Computed values

According to DD-RSH-CAM with spin-orbit coupling, HgAu4Ge2S7 (Cc) has a calculated band gap of 2.12 eV.

According to DFT (r2SCAN), Ba2PN3 (Cmce) has a density of 5.75 g/cm³, an energy above competing phases of 41 meV/atom and a cohesive energy of 4.71 eV/atom.

According to DFT (r2SCAN), Ta2InBiO8 (P2/c) has a volume of 12.7 Å³ per atom.

According to DFT (r2SCAN), BiLiS2 (R-3m) has an energy of the cheapest swap of two unlike atoms of 0.47 eV.

According to hybrid DFT (HSE06), Ga6Ba4O13 (Iba2) has a least vertical distance from the electrons' band to the next, near its edge, in HSE06, up to 5 eV of 1.28 eV.

According to DFT (r2SCAN), a neutral vacant sulfur site in PtCuSbS2 (Cmc21) has a change of the net moment by a vacancy of 0.00 μB.

According to DFT (r2SCAN), A15 AuTa3 has a density of 17.37 g/cm³, an energy above competing phases of 55 meV/atom, a cohesive energy of 6.88 eV/atom and a states at Fermi level of 1.47 per eV per atom.

At the r2SCAN+rVV10 level, PbZr3C (011) (Cmcm) shows a surface energy of 1.81 J/m².

According to r2SCAN+rVV10, the (111) surface of ErAgSn2 (P4/mmm) has a surface energy of 0.92 J/m².

At the DFT (r2SCAN) level, PdCa4O6 (21-31) (R-3c) shows a surface energy of 1.30 J/m².

At the a constant relaxation time in r2SCAN level, ZrCuCsSe3 (Cmcm) (temperature: 300, doping: 20) shows a Seebeck coefficient with 10²⁰ electrons per cm³ at 300 K from the bands alone of -228 μV/K and a Seebeck coefficient with 10²⁰ holes per cm³ at 300 K from the bands alone of 107 μV/K.

According to py-sc-fermi, on r2SCAN's energies with HSE06's band edges, orthorhombic calcium titanium oxide (Pnma) has a Fermi level at 700 K, above the valence-band top of 1.35 eV and a log10 of the free holes per cm³ at 700 K of 11.7.

At the DFT (PBEsol) level, Zr5Ge3 (0001) (P63/mcm) shows a surface energy of 1.90 J/m².

At the hybrid DFT (HSE06) level, AlLa3Te6 (Cmc21) shows a volume of 36.1 Å³ per atom.

According to r2SCAN+rVV10, BaC2O2N2 (barium cyanate) (R-3c) has a depth of the self-trapped hole's level of 2.13 eV and a hole self-trapping energy of 0.862 eV.

According to DFT (r2SCAN), BiPd (10-12) (P63/mmc) has a work function of 4.45 eV.

According to band alignment in G0W0 (on r2SCAN's bands), Ge3As2Se6 (0001) (R-3m) (remark: the crystal distorts in a learned potential) has an ionisation energy by G0W0 of 5.20 eV and an electron affinity by G0W0 at the most stable face of 4.68 eV.

At the DFT (r2SCAN) level, Cu13Ge2 (C2/m) shows a volume of 11.9 Å³ per atom.

According to DFT (r2SCAN), monoclinic Cu2SiS3 (110) has a surface energy of 0.42 J/m².

According to r2SCAN+rVV10, Li2CdSnSe4 (I-42m) has a volume of 25.7 Å³ per atom. Measurements on Li2CdSnSe4 (Pna21) find a volume of 25.80 Å³/atom (293 K, diffraction).

According to RPBE, Cu7Ge (111) (Fm-3m) has an adsorption energy of whole O2 in RPBE of -0.44 eV.

According to HSEsol, BaTeO3 (P21/m) has a calculated least direct gap of 3.75 eV, a density of 5.77 g/cm³ and an energy above competing phases of -20 meV/atom. Measurements on BaTeO3 (P21/m) find a smallest direct gap of 3.8 eV (powder, diffuse reflectance).

At the DFT (r2SCAN) level, Zn2Y3Li (0001) (P-3m1) shows a surface energy of 1.02 J/m².

At the r2SCANh level, Ga24Al7SbN32 (P1) (no spin) shows a calculated band gap of 1.57 eV.

According to DFT (r2SCAN), CuNaSe2 (P21/c) has a calculated band gap of 0.57 eV.

At the r2SCAN+rVV10 level, Sc6As2S (C2/m) shows a volume of 20.1 Å³ per atom.

According to r2SCAN+rVV10, BaSm2S4 (Pnma) (remark: 4f levels left out) has a calculated band gap of 2.01 eV.

According to hybrid DFT (HSE06), Sr2Sb2O7 (Imma) has a calculated band gap of 3.41 eV. As measured, Sr2Sb2O7 (Imma) has a band gap of 3.86 eV.

At the hybrid DFT (HSE06) level, ScTeSe (P-1) shows a calculated band gap of 0.53 eV.

According to DFT (r2SCAN), Th3Ge2 (P4/mbm) has a volume of 26.6 Å³ per atom. Experiment gives Th3Ge2 (P4/mbm) a volume of 26.51 Å³/atom (diffraction).

At the r2SCAN+rVV10 level, Ti3La2O9 (C2/m) shows a bulk modulus of 206 GPa.

At the an estimate of Ce³⁺'s light (r2SCAN+U ΔSCF and a learned potential's force constants) level, orthorhombic LaYO3 (Pnma) shows an estimated Stokes shift of Ce³⁺ of 0.34 eV and an estimated width of each of Ce³⁺'s two emission bands at 300 K of 229 meV.